DFT results

Q: What does PBE give for TaNb intermetallic (Pm-3m, No. 221)?
A: The volume is 18.3 Å³ per atom.

Q: What does rSCAN give for TiSiC2 (P-4m2, No. 115) (biaxially strained by -1% in the (110) plane)?
A: The volume is 11.6 Å³ per atom.

Task: estimate the LDA result for the copper aluminum indium telluride Cu2AlInTe4 (I-4, No. 82).
Answer: volume 27.3 Å³ per atom

Task: estimate the LDA result for the cesium sodium vanadium chloride Cs2NaVCl6 (Fm-3m, No. 225).
Answer: volume 24.9 Å³ per atom
When it is measured, the volume is 27.72 Å³/atom (296 K, diffraction).

Task: estimate the PBEsol result for In3BP4 (P-43m, No. 215).
Answer: volume 21.2 Å³ per atom

Task: estimate the PBEsol result for Ba2CuO2Cl (R-3m, No. 166).
Answer: volume 24.2 Å³ per atom
When Ba2CuO2Cl (R-3m) is measured, the volume is 24.99 Å³/atom (diffraction).

Task: estimate the PBE result for chalcopyrite cadmium germanium arsenide.
Answer: volume 26.3 Å³ per atom

Q: What does AM05 give for alpha-MgH2 (P42/mnm) (+0.5% uniaxial strain along [110])?
A: The volume is 10.2 Å³ per atom.
In experiments on unstrained MgH2 (P42/mnm), the volume is 10.27 Å³/atom (diffraction).

Task: estimate the r2SCAN result for Ti2CSn MAX phase.
Answer: volume 14.9 Å³ per atom

Q: What does PBEsol give for CaMg2Sb2 (P-3m1) (-1.5% biaxial strain in the (0001) plane)?
A: The volume is 27.3 Å³ per atom.
Experimentally, unstrained CaMg2Sb2 (P-3m1) has a volume of 28.51 Å³/atom (diffraction).

Task: estimate the PBEsol result for B11 ZrAg (P4/nmm, No. 129).
Answer: volume 19.4 Å³ per atom
Experiment gives it a volume of 19.85 Å³/atom (diffraction).

Q: What does MACE-MPA-0 (machine-learned potential) give for B2AsSb (R3m) (+1.5% uniaxial strain along [0001])?
A: The volume is 16.3 Å³ per atom.

Task: estimate the LDA result for YRh3Al intermetallic (Pm-3m, No. 221).
Answer: volume 17.3 Å³ per atom

Q: What does r2SCAN give for C54 titanium disilicide (Fddd, No. 70) (at a pressure of 6 GPa)?
A: The volume is 13.4 Å³ per atom.
Experimentally, TiSi2 (Fddd) at ambient pressure has a volume of 14.14 Å³/atom (diffraction).

Q: What does PBEsol give for CsAu (cesium auride) (Pm-3m, No. 221) (biaxially strained by -1% in the (001) plane)?
A: The volume is 35.3 Å³ per atom.
In experiments on unstrained CsAu (Pm-3m), the volume is 38.71 Å³/atom (diffraction).

Q: What does LDA give for nitratine (sodium nitrate) (at a pressure of 7.5 GPa)?
A: The volume is 9.9 Å³ per atom.
Experiment gives NaNO3 (R-3c) at ambient pressure a volume of 12.50 Å³/atom (diffraction).